Simulation summary

thiospinel Co<sub>3</sub>S<sub>4</sub>, biaxially strained by +0.75% in the (110) plane | GGA-PBEsol | density of electronic states g(E) within roughly 0.4 eV on either side of the Fermi level: 0.681 states/eV per atom
ordered Zn<sub>3</sub>P<sub>1.5</sub>As<sub>0.5</sub> in R-3m, No. 166 | PW91 | density of electronic states g(E) within roughly 0.2 eV on either side of the Fermi level: 0.148 states/eV per atom
B2 NiAl | GGA-PBE | C44: 117.6 GPa | isotropically averaged Drude plasma energy: 7.127 eV | bulk resistivity × MFP, directional mean: 7.389 10⁻¹⁶ Ω m² | Hill-averaged Poisson ratio: 0.304 | polycrystalline P-wave velocity: 6.599 km s⁻¹ | polycrystalline transverse sound velocity: 3.503 km s⁻¹ [observed: C44 = 116.8 GPa (single crystal), Poisson's ratio = 0.318 (ultrasonic pulse-echo)]
cubic perovskite CsCaF<sub>3</sub>, biaxially strained by +3% in the (001) plane | GGA-PBEsol | theoretical bandgap energy: 6.4 eV
PbZrO<sub>3</sub> in I4/mcm, No. 140 | HSE06@PBE | theoretical bandgap energy: 3.2 eV
ordered Mg<sub>0.4</sub>Zn<sub>0.6</sub>O in Imm2, No. 44, biaxially strained by +1% in the (010) plane | rigid-ion Morse (force field) | mean atomic volume: 12 Å^3/atom
RbCa<sub>4</sub>AsO<sub>3</sub> in P-6m2, No. 187, [0001] axis strained uniaxially by -0.8% | GGA-PBE | mean atomic volume: 25 Å^3/atom
NbMo3S8 in Pmm2, +3% shear strain between [100] and [001] | r2SCAN+D3(BJ) | density of electronic states g(E) within roughly 0.4 eV on either side of the Fermi level: 0.223 states/eV per atom | strain energy E<sub>s</sub>: 4.087 meV per atom | shear stress τ: 2.413 GPa
monoclinic SrC<sub>2</sub>, [001] axis strained uniaxially by -1% | DFT-LDA | mean atomic volume: 18 Å^3/atom [observed: unstrained SrC2 (C2/c): volume = 19.25 Å³/atom (diffraction)]
ordered Mg<sub>0.2</sub>Zn<sub>0.8</sub>O in C2/m, No. 12, [001] axis strained uniaxially by +1.5% | r²SCAN | lattice constant a: 9.985 Å | unit-cell edge length b: 3.001 Å | cell length c: 7.480 Å | crystallographic density D<sub>x</sub>: 6.259 g/cm³ | average nearest-neighbor distance: 2.121 Å | smallest first-neighbour distance of oxygen: 2.110 Å
CoNi<sub>5</sub>O<sub>6</sub> in P-3m1, No. 164, under biaxial strain of +2.4% in the (0001) plane, other dimensions fixed | GGA-PBEsol | net spin moment: 0.1 μ_B/atom
W2V2S7Se in Pm | PBE+D3(BJ) | net spin moment: 0.1 μ_B/atom
ilmenite-type NaNbO3 in R-3, +1% uniaxial strain along [11-20] | HSE06@PBE | theoretical smallest valence-to-conduction band gap at the same k-point: 5.988 eV [observed: unstrained NaNbO3 (Pbcm): smallest direct gap = 4.45 eV (295 K, spectroscopic ellipsometry)]
TiSnSi<sub>2</sub>O<sub>8</sub> in Immm, No. 71 | SevenNet-0 (machine-learned potential) | formation energy per atom: -2.4 eV atom⁻¹
gamma′-Cu<sub>3</sub>Al | PET-OMat-S (machine-learned potential) | mean atomic volume: 12 Å^3/atom
Fe<sub>2</sub>PtNi in Pmmm, No. 47, under biaxial strain of +3% in the (001) plane, other dimensions fixed | GGA-PBEsol | average nearest-neighbor distance: 2.508 Å | smallest first-neighbour distance of platinum: 2.575 Å | longest center-to-vertex distance in the Pt coordination polyhedron: 2.694 Å